Q: What does r2SCAN meta-GGA give for cubic perovskite SrCoO3 [Pm-3m]?
A: The volume is 11 Å³ per atom.
Measurements on it find a volume of 11.23 Å³/atom (diffraction).